| Formula | Symmetry | Case | Functional | Remark | Result | observed |
|---|---|---|---|---|---|---|
| Tl2CO3 | C2/m | +4.5% equibiaxial strain in (010) | r2SCAN meta-GGA | - | m_e* 0.84 m_e | - |
| ordered Sn0.5Si0.5O2 | F-43m | - | r2SCAN meta-GGA | - | lowest optical-branch frequency at the BZ center (negative for an imaginary mode) -115.3 cm⁻¹ | - |
| Mo2ZrN3 | P-3m1 | -2% equibiaxial strain in (0001) | PET-MAD-S 1.6 (machine-learned potential) | - | elastic strain energy 16.26 meV atom⁻¹; average in-plane stress (σ_xx + σ_yy)/2 (tensile > 0) -12.47 GPa | - |
| SbI3 | - | isolated sheet | PET-MAD-S 1.6 (machine-learned potential) | - | lowest optical-branch frequency at the BZ center (negative for an imaginary mode) 33.38 cm⁻¹ | - |
| ordered Mg0.875Zn0.125S | Cmmm | - | DFT (PBEsol) | - | lowest optical-branch frequency at the BZ center (negative for an imaginary mode) 82.79 cm⁻¹; ⟨ε_∞⟩ 5.912; mean long-wavelength refractive index 2.432 | - |
| antiperovskite La3PbC | - | - | DFT (PBE) | - | direction-averaged Drude plasma frequency 2.784 eV; (ρλ)_avg over directions 25.89 10⁻¹⁶ Ω m²; polycrystalline Poisson's ratio ν (Hill average) 0.227; aggregate compressional wave velocity V_P 3.936 km/s; S-wave velocity of the polycrystalline material 2.340 km/s; Debye temperature derived from elastic moduli 251.6 K | - |
| Pb3ZrTi2O9 | Cmm2 | 2.5 GPa | HSE06 hybrid DFT | - | computed minimum direct energy gap 4.263 eV | - |
| SrTiO2 | R3m | lattice fixed to that of SrZrO2 | vdW-DF-C09 | - | electronic DOS in a window of about ±0.2 eV centered on the Fermi energy 0.673 states/eV per atom; Fermi-surface average of v_F 1.789 10⁵ m/s | - |
| CuScF4 | R-3m | on the lattice of CuTlF4 | DFT (PBEsol) | - | nearest-neighbor distance averaged over all atoms 2.158 Å; ⟨d_NN⟩ (Sc site, 8-fold coordination) 2.252 Å | - |
| Ca2BiTaO6 | P4/mmm | - | r2SCAN meta-GGA | - | density ρ 6.302 g/cm³; nearest-neighbor distance averaged over all atoms 2.212 Å; lattice constant a 4.212 Å; c-axis length 8.409 Å; ⟨d_NN⟩ (Ca site, 12-fold coordination) 2.980 Å | - |
| Al5N3P2 | R-3m | - | PET-OMat-S (machine-learned potential) | - | elastic stiffness constant C44 106.3 GPa | - |
| Ba2ZnN2 | I4/mmm | -2% equibiaxial strain in (100) | MACE-MPA-0 (machine-learned potential) | without LO-TO splitting | maximum zone-center phonon frequency (no LO-TO splitting) 670 cm⁻¹ | - |
| VTa2NbS8 | Pmmm | -3% biaxial strain in the (001) plane, other dimensions held | r2SCAN meta-GGA | - | total magnetic moment per atom 0.14 μB/atom | - |
| CdSn3O4 | P4mm | - | HSE06@PBE | - | computed E_g 0.93 eV | - |
| MnFe3 | P-6m2 | - | DFT (PBEsol) | - | volume per atom 9.9 Å3/atom | - |
| Co2Pd | P-3m1 | -1.5% equibiaxial strain in (0001) | DFT-LDA | - | electronic DOS in a window of about ±0.2 eV centered on the Fermi energy 0.864 states/eV per atom; Fermi-surface average of v_F 3.789 10⁵ m/s; spin polarization near the Fermi level -51.25 %; maximum atom-resolved spin moment 1.662 Bohr magnetons; elastic strain energy 8.732 meV atom⁻¹; average in-plane stress (σ_xx + σ_yy)/2 (tensile > 0) -8.227 GPa | - |
| stannite-type Cu2MnSnS4 | - | - | DFT-LDA | - | electronic DOS in a window of about ±0.2 eV centered on the Fermi energy 0.297 states/eV per atom; spin polarization near the Fermi level 20.47 %; maximum atom-resolved spin moment 3.721 Bohr magnetons | ordered moment = 4.28 μB (single crystal, for Mn, 2 K, single-crystal neutron diffraction) |
| SnSi4C5 | Imm2 | -1.5% biaxial strain in the (001) plane | GFN1-xTB (tight binding) | - | computed E_g 1.73 eV | - |
| CaFCl | P63/mmc | -0.75% [1-100] uniaxial strain | DFT (PBE) | - | direction-averaged hole mass m_h (harmonic mean) 1.394 m_e; elastic strain energy 0.145 meV atom⁻¹; tension-positive uniaxial stress -0.328 GPa | - |
| defect chalcopyrite HgAl2S4 | - | - | DFT (PBEsol) | - | m_e* 0.24 m_e | - |
| Ga | Fm-3m | - | rev-vdW-DF2 | - | electronic DOS in a window of about ±0.2 eV centered on the Fermi energy 0.400 states/eV per atom; Fermi-surface average of v_F 15.27 10⁵ m/s; elastic stiffness constant C11 43.42 GPa; elastic stiffness constant C12 46.61 GPa; elastic stiffness constant C44 5.43 GPa | - |
| MnCuCd2 | P4/mmm | +1.2% equibiaxial strain in (001) | DFT-LDA | - | total magnetic moment per atom 0.96 μB/atom | - |
| ordered Ga0.5Al0.5Sb | R3m | - | MACE-MPA-0 (machine-learned potential) | - | lowest optical-branch frequency at the BZ center (negative for an imaginary mode) 50.08 cm⁻¹ | - |
| Hf6ZrC4N3 | R3m | - | DFT (PBEsol) | - | electronic DOS in a window of about ±0.4 eV centered on the Fermi energy 0.203 states/eV per atom | - |
| rock-salt MgO | - | - | DFT (PBE) | without LO-TO splitting | maximum zone-center phonon frequency (no LO-TO splitting) 368 cm⁻¹ | highest zone-centre phonon = 401 cm⁻¹ (rocksalt, powder, IR absorption) |
| ordered K0.5Li0.5NbO3 | R3m | - | r2SCAN meta-GGA | doubtful | c-axis length 16.25 Å | - |
| tetragonal zircon BiVO4 | I41/amd | - | SevenNet-0 (machine-learned potential) | - | volume per atom 14.9 Å3/atom | volume = 14.63 Å³/atom (diffraction) |
| Hf2Zr2C3N | R-3m | +1% biaxial strain in the (0001) plane | DFT (PBEsol) | - | electronic DOS in a window of about ±0.2 eV centered on the Fermi energy 0.154 states/eV per atom; elastic strain energy 4.016 meV atom⁻¹; average in-plane stress (σ_xx + σ_yy)/2 (tensile > 0) 5.322 GPa | - |
| SrCaRu2O6 | I-42m | +3% biaxial strain in the (100) plane, other dimensions held | DFT (PBE) | - | nearest-neighbor distance averaged over all atoms 2.138 Å; shortest Ru–neighbor distance in the first coordination shell 2.024 Å; longest Ru bond length in the first coordination shell 2.061 Å | - |
| ordered CdSe0.5Te0.5 | P3m1 | ε_biax = +3% in the (0001) plane, all other strains zero | bond-order (force field) | - | elastic strain energy 17.16 meV atom⁻¹; average in-plane stress (σ_xx + σ_yy)/2 (tensile > 0) 2.760 GPa | - |
| θ-Al2O3 | - | +1.5% equibiaxial strain in (001) | DFT-LDA | - | computed minimum direct energy gap 4.368 eV | unstrained Al2O3 (alpha (corundum), R-3c): optical gap = 8.7 eV (optical absorption) |
| AlBN2 | P-3m1 | 4.5 GPa | HSE06@PBE | - | computed E_g 2.89 eV | - |